TiTl2Cl2Br4 (No. 12) by HSE06 → calculated band gap 2.70 eV
AgYOSe (No. 166), (11-20)-oriented surface, 5.9 Å thick by r²SCAN+rVV10 (remark: doubtful: the cells may differ in a second way, such as a distortion that only some of them made, so their differences needn't come from the stated change) → calculated band gap 1.75 eV
CsPS3 (No. 71) by DSH → calculated band gap 4.42 eV
hexagonal Gd2O2S (P-3m1), (11-20) surface, 3.8 Å film by HSE06 → calculated band gap 3.61 eV; vs lab value: bulk Gd2O2S (P-3m1): optical gap = 4.6 eV (roughly, at an unstated temperature)
SnBiSe3 (R-3) by r²SCAN+D3(BJ) → calculated band gap 0.28 eV
Cs2BaCd2O4 (C2/m), (010) surface, 7.9 Å film by HSE06 → calculated band gap 2.78 eV
TaTe2 (tantalum telluride) (No. 160), nanosheet, 1L by HSE06+D3(BJ) → calculated band gap 0.00 eV; vs lab value: bulk TaTe2 (C2/m): band gap = 0 eV (metallic, no gap)
CoCu3 (C2/m), (010) surface, 4.9 Å film by HISS → calculated band gap 0.00 eV
LaHfSbO6 (P312), (11-20) surface, 10.8 Å film by HSE06 → calculated band gap 4.48 eV
TlGaO2 (thallium gallium oxide) (No. 46) by HSE06 → calculated band gap 3.34 eV
Ba6AlIn3O12 (barium aluminum indium oxide) (No. 38) by PBEsol → calculated band gap 0.98 eV
Mg2MnCl6 (magnesium manganese chloride) (No. 12) by vdW-DF-C09 → calculated band gap 1.80 eV